DFT results

Nb4Co3Ni3Cu2 in Pm by DFT (PBEsol) -> formation enthalpy -0.13 eV atom⁻¹
ScIrCoSi in F-43m by r²SCAN+rVV10 -> magnetic moment per atom 0.25 μB/atom
BaAgPO4 in I-4 by DFT (r2SCAN) -> photon energy at which the absorption coefficient reaches 10 μm⁻¹ 5.907 eV, reflectance (589 nm) 6.661 %, n(589 nm) 1.696, imaginary refractive index (589 nm) 0.000, n(193 nm) 2.127, imaginary refractive index (193 nm) 0.410
Ir5Cu in P4/mmm by optPBE-vdW -> volume 14.4 A^3/atom
CsGeTaS5 in P-1, P = 3 GPa by DFT (PBEsol) -> volume 22.7 A^3/atom
SmPd3B in Pm-3m by DFT (r2SCAN) -> volume 16.4 A^3/atom [experimental value: volume = 14.36 Å³/atom (diffraction)]
CoNi2Cu5 in C2/m by DFT (r2SCAN) -> formation enthalpy 0.08 eV atom⁻¹
Be4OsGe in F-43m, same cell size and shape as Be4FeGe by DFT (LDA) -> average DOS within approximately ±0.2 eV of the Fermi level 0.124 states/eV per atom
WFe2Ni in P4/mmm, +1.6% biaxial strain in the (001) plane by PET-OMat-S (machine-learned potential) -> volume 11.9 A^3/atom
TaMn2S6 in C2/m, nonmagnetic calculation by r²SCAN+D3(BJ) -> average DOS within approximately ±0.4 eV of the Fermi level 0.898 states/eV per atom, total energy relative to the ferromagnetically initialized calculation 1324 meV per Mn atom
chromous sulfide in P63/mmc by DFT (PBEsol) (remark: not the ground state) -> volume 13.4 A^3/atom [experimental value: volume = 14.81 Å³/atom (diffraction)]
Au3Ni4 in C2/m by mBEEF -> average DOS within approximately ±0.2 eV of the Fermi level 0.758 states/eV per atom, spin polarization near E_F -65.09 %, maximum site-projected spin moment 0.857 μ_B
NaC9H7O7 in P-1 by DFT (r2SCAN) (remark: without LO-TO splitting) -> maximum zone-center phonon frequency (no LO-TO splitting) 3606 cm-1
Pd4Ag5 in C2/m, +1.5% biaxial strain in the (001) plane by DFT (LDA) -> calculated bandgap 0.00 eV
La2Ni2Au in Cmmm, (001)-plane biaxial strain: -1.6% by DFT (PBEsol) -> average DOS within approximately ±0.2 eV of the Fermi level 0.761 states/eV per atom, strain-induced change in total energy 4.103 meV atom⁻¹, avg. in-plane stress (+ = tension) -2.039 GPa
TiSn2Te6 in R-3, ordered, space group R3, 67% unlike pairs by r²SCAN+D3(BJ) -> density 6.342 g/cm3, ⟨d_NN⟩ 2.822 Å, a 7.185 Å, c-axis length 36.93 Å